According to PBE0, CuAu-ordered copper indium sulfide (P-4m2) (biaxial ε∥ = -0.8%, (001) plane) has a strong-absorption onset (α = 10 μm⁻¹) of 2.593 eV, a reflectivity R(λ = 589 nm) of 22.65 %, a n at 589 nm of 2.770, an extinction coefficient κ (λ = 589 nm) of 0.333, a n at 193 nm of 2.442 and an extinction coefficient κ (λ = 193 nm) of 1.479. As measured, unstrained CuInS2 (chalcopyrite, I-42d) has a refractive index of 2.6.
According to WC, beta-CuCNS (R3m) has a hole effective mass (harmonic mean over directions) of 0.769 m₀.
According to rev-vdW-DF2, WSbBi (I4/mmm) (uniaxial ε_[001] = +1.6%, ε⊥ = 0) has a density of states N(E) averaged over approximately EF ± 0.2 eV of 0.470 states/eV per atom, a strain energy Es of 0.583 meV/atom and a uniaxial stress (+ tensile, − compressive) of 0.778 GPa.
According to PBEsol, magnesium orthosilicate (I4/mmm) has a bulk modulus B0 of 195 GPa. Measurements on Mg2SiO4 (Pnma) find a bulk modulus of 127.3 GPa (298 K, isothermal).
According to r²SCAN, Cr6InP (Pm-3) has a volume of 12.3 Å3/atom.
According to HSE06+D3, C14H18Cu2Cl4N2 (C2/m) (in the C14H18Au2Cl4N2 lattice) has a computed lowest direct band-gap energy E_dir of 1.501 eV.
At the HSE03 level, Fe7Si (I4/mmm) shows a density of states N(E) averaged over approximately EF ± 0.2 eV of 0.327 states/eV per atom, a near-EF spin polarization of -26.03 % and a largest local magnetic moment (spin contribution) of 2.856 μB.
At the SevenNet-0 (machine-learned potential) level, Ru2CoNiAl4 (P4/mmm) (P4/mmm chemical order, 33% hetero-pairs) shows a ΔE relative to the P4/mmm ordered structure (100% unlike pairs) of -18.97 meV/atom.
According to r²SCAN, Mg2Hg4SSe5 (P3m1) has a unit-cell parameter a of 4.296 Å, a cell parameter along the c axis of 20.98 Å, a mass density of 6.331 g/cm3, an average nearest-neighbor distance of 2.602 Å, a minimum distance from Se to its nearest neighbors of 2.574 Å and a distance from Se to its farthest first-shell neighbor of 2.690 Å.
At the PBEsol level, KGdTe2 (R-3m) (ε_[1-100] = +0.5%, uniaxial) shows a volume of 34.9 Å3/atom. In experiments on unstrained KGdTe2 (R-3m), the volume is 35.66 Å³/atom (diffraction).
According to PET-OMat-S (machine-learned potential), TaPt6Ga (P4/mmm) (remark: without LO-TO splitting) has a highest-frequency Γ mode without LO–TO splitting of 174 cm^-1.
According to r²SCAN, CaIrSn2 (Cmcm) has a volume of 22.3 Å3/atom.
At the r2SCAN+rVV10 level, TiMn2Se6 (P-3m1) shows a density of states N(E) averaged over approximately EF ± 0.2 eV of 0.284 states/eV per atom, a near-EF spin polarization of 63.63 % and a largest local magnetic moment (spin contribution) of 3.380 μB.
At the DD-PBE0 level, h-tungstic oxide (P6/mmm) shows a computed band gap of 1.50 eV. Measurements on WO3 (hexagonal, P6/mmm) find a band gap of 2.74 eV (nanostructure, UV-vis diffuse reflectance).
At the LDA level, Ru2Ir9Co (P4/mmm) (at 4.5 GPa) shows a magnetization M of 0.00 μB/atom.
At the r2SCAN+rVV10 level, C12H24N2S2 (P-1) (at 4.5 GPa) shows a me* of 2.54 m₀.
According to r2SCAN+rVV10, SnSb2Te4 (R-3m) (+1.5% uniaxial strain along [1-100]) has a strain energy Es of 1.268 meV/atom and a uniaxial stress (+ tensile, − compressive) of 0.839 GPa.
At the r²SCAN level, lithium metaaluminate (Cm) shows a heat of formation of -2.88 eV per atom. Experiment gives LiAlO2 (P41212) a formation enthalpy of -3.08 eV/atom (298 K, Kubaschewski's thermochemical tables).
According to MACE-MPA-0 (machine-learned potential), Cu2CdSnSeTe3 (Cm) has a lowest Γ-point phonon frequency excluding acoustic modes (imaginary reported as negative) of 44.16 cm^-1.
At the evGW0@r2SCAN level, C10H10F4N2Pt (C2/m) shows a computed band gap of 3.23 eV.
At the Stillinger-Weber (force field) level, Zn4SSe2Te (Pmm2) (at 1 GPa) shows a volume of 23.3 Å3/atom.
According to LDA, CrRh2S4 (Fd-3m) has a density of states N(E) averaged over approximately EF ± 0.4 eV of 0.639 states/eV per atom and a largest local magnetic moment (spin contribution) of 3.089 μB.
At the PBEsol level, Lu3Ru2Zn4 (C2/m) shows a density of states N(E) averaged over approximately EF ± 0.2 eV of 0.487 states/eV per atom, an isotropic shear modulus μ (Hill approximation) of 36.51 GPa, a VRH Young's modulus of 97.50 GPa, a ν_VRH of 0.335, a vL (polycrystal) of 3.766 km s⁻¹ and an aggregate shear-wave velocity VS of 1.875 km s⁻¹.
According to HSE06, Tl2NbO3F (I4mm) has a computed band gap of 3.07 eV.
At the PBEsol level, La2Ag3Ni (Pmm2) shows a heat of formation of -0.22 eV per atom.
According to rev-vdW-DF2, CuSc2AlO5 (P3m1) has a volume of 11.7 Å3/atom.
According to HSE06, MoPtGa (Cmmm) (remark: doubtful: it relaxed to a cell whose proportions differ from the given one's by over 8%) has a computed band gap of 0.00 eV.
At the PET-MAD-S 1.6 (machine-learned potential) level, WAl2 (P6422) (at 4 GPa) shows a volume of 14.7 Å3/atom.
At the r2SCAN+D3(BJ)-ATM level, C2Cl4N3P (Cmcm) (at 2 GPa) shows a volume of 17.4 Å3/atom.
According to LDA, Sn2TiS2Se4 (P-3m1) (remark: doubtful: it includes the strain energy of another functional's geometry) has a heat of formation of -0.64 eV per atom.
At the PBEsol level, zinc telluride (P63mc) (biaxial ε∥ = +2%, (0001) plane) shows a strain energy Es of 6.443 meV/atom and a mean biaxial stress (tension positive) of 2.001 GPa.
According to r²SCAN, LiHg2AlSe4 (I-4) has an isotropic shear modulus μ (Hill approximation) of 16.63 GPa, a VRH Young's modulus of 44.32 GPa, an elastic tensor component C11 of 58.03 GPa, an elastic tensor component C12 of 38.94 GPa and an elastic tensor component C13 of 36.63 GPa.